Calculated properties

Calculations on 4H-SiC ((0001) biaxial strain, ε = +2.25%) with LDA yield a relative change in the (0001) interplanar spacing of -0.450 %.
Calculations on SnZn3Te4 (P4/mmm) (at 4 GPa) with LDA yield a near-Fermi-level density of states (DOS, window half-width ≈ 0.2 eV) of 0.284 states/eV per atom.
Calculations on Ru2PAs (Pmc21, #26) with PBE yield a near-Fermi-level density of states (DOS, window half-width ≈ 0.2 eV) of 0.543 states/eV per atom.
With PBE, we obtain for LiNbS3 (R3c) (remark: doubtful: the cell is unstable against strain in DFT) a second-order elastic constant C11 of 78.28 GPa, a second-order elastic constant C12 of 30.63 GPa, a second-order elastic constant C13 of 28.62 GPa, a second-order elastic constant C33 of 77.23 GPa and a second-order elastic constant C44 of -2.24 GPa.
Calculations on In2SeS (Pmn21, #31) ((001) biaxial strain, ε = +0.8%) with HSE06@PBE yield a computed lowest direct bandgap of 2.184 eV.
With PBE, we obtain for beta-Si3N4 (-1.6% uniaxial deformation along [0001]) a mean atomic volume of 10.5 Å3/atom. In experiments on unstrained Si3N4 (P63/m), the volume is 10.39 Å³/atom (200 K, diffraction).
With HSE06, we obtain for Ga4Se3S (P3m1) a computed band-gap energy of 1.79 eV.
Calculations on Bi2Sb4SeTe8 (Cm, #8) ((100) biaxial strain, ε = +4.5%) with PBE+D3(BJ) yield a mean atomic volume of 32.9 Å3/atom.
With HSE06, we obtain for Cd5STe4 (R3m) a computed band-gap energy of 1.05 eV.
With PBE, we obtain for Mn2HgTe3 (Imm2) (remark: not the ground state) a maximum local spin moment of 4.285 μB.
Calculations on Ta3W2C5 (I4/mmm, #139) (under an applied pressure of 6 GPa) with PBE yield a volume change of -1.696 %.
Calculations on PtAgCu3 (R3m, #160) ((11-20) biaxial strain, ε = +2.4%) with PBE yield a near-Fermi-level density of states (DOS, window half-width ≈ 0.2 eV) of 0.341 states/eV per atom, a strain-induced change in total energy of 11.82 meV/atom and a half-trace of the in-plane stress tensor (compression negative) of 5.630 GPa.
Calculations on La4AgMnO8 (Cmmm, #65) with PBE+U yield a mean atomic volume of 15.1 Å3/atom.
Calculations on Pb6S5Se (P-6m2, #187) with PBEsol yield a conduction-band effective mass of 0.27 m₀.
Calculations on Co2SiO4 (Fd-3m, #227) ((001) biaxial strain, ε = +1.5%) with PBE yield a magnetization M of 0.86 μB/atom.
With PBE, we obtain for MnHgS2 (P-4m2, #115) (remark: not the ground state) a heat of formation of -0.35 eV per atom.
With LDA, we obtain for beta-H2CdO2 ((0001) biaxial strain, ε = +1%) a computed band-gap energy of 1.42 eV. In experiments on H2CdO2 (P-3m1), the band gap is 4.45 eV (nanostructure, 40 nm, optical absorption).
With LDA, we obtain for a two-dimensional crystal of HfSSe (remark: doubtful) a conduction-band effective mass of 0.34 m₀.
Calculations on Al3InP4 (P-43m, #215) (+1% uniaxial deformation along [001]) with PBEsol yield a strain-induced change in total energy of 0.496 meV/atom and a uniaxial normal stress (compression negative) of 0.771 GPa.
Calculations on WMoS2Te2 (Cm, #8) ((100) biaxial strain, ε = -0.75%) with r2SCAN yield a conduction-band effective mass of 0.55 m₀.
Calculations on TiCl4 (P2/c, #13) with PBE+D3(BJ) yield a lowest ω_opt(Γ) (< 0 if imaginary) of 46.32 1/cm, a relative permittivity εr (electronic contribution, averaged over directions) of 3.982 and a long-wavelength index of refraction (isotropic average) of 1.995.
Calculations on Cs2Li2SiO4 (P-1, #2) ((100) biaxial strain, ε = -3.6%) with PBE yield a mean atomic volume of 15.9 Å3/atom.
With r2SCAN, we obtain for LiAuBr2 (R-3m) a conduction-band effective mass of 0.28 m₀.
Calculations on GeSiO4 (Cmmm, #65) (-2% uniaxial deformation along [100]) with PET-OMat-S+D3(BJ) (machine-learned potential) yield a strain-induced change in total energy of 5.365 meV/atom and a uniaxial normal stress (compression negative) of -10.12 GPa.
Calculations on InS (Fm-3m, #225) with PBEsol yield a density of 5.598 g/cm^3, an average nearest-neighbor distance ⟨dNN⟩ of 2.793 angstrom, a unit cell dimension a of 5.586 angstrom and a mean bond length between the S site and its 6 nearest neighbours of 2.793 angstrom. Experimentally, InS (Pnnm) has a density of 5.18 g/cm³.
With GW (G0W0 from PBE), we obtain for TlI (Fm-3m) (+0.5% biaxial strain in the (001) plane) a computed lowest direct bandgap of 3.363 eV. As measured, unstrained TlI (Cmcm) has a band gap of 2.8 eV.
Calculations on a two-dimensional crystal of ZrSnSe4 (isotropic in-plane strain of -1.5%) with HSE06 yield a computed band-gap energy of 0.23 eV.
Calculations on SnSiGe2 (P31m) with PET-OMat-S (machine-learned potential) yield a heat of formation of 0.09 eV per atom.
Calculations on Pd2Si (Pnnm) (at 10 GPa) with PBEsol (remark: doubtful: it relaxed to a cell whose proportions differ from the given one's by over 8%) yield a near-Fermi-level density of states (DOS, window half-width ≈ 0.4 eV) of 0.420 states/eV per atom.
With PBEsol, we obtain for InP (I4/mcm, #140) a mean atomic volume of 20.1 Å3/atom. When InP (F-43m) is measured, the volume is 25.41 Å³/atom (diffraction).
Calculations on Ca2AgPb (Amm2, #38) with PET-MAD-S 1.6 (machine-learned potential) yield an incompressibility of 34 GPa.
Calculations on LaTi2AlO6 (Pmn21, #31) with PBEsol yield a magnetization M of 0.20 μB/atom.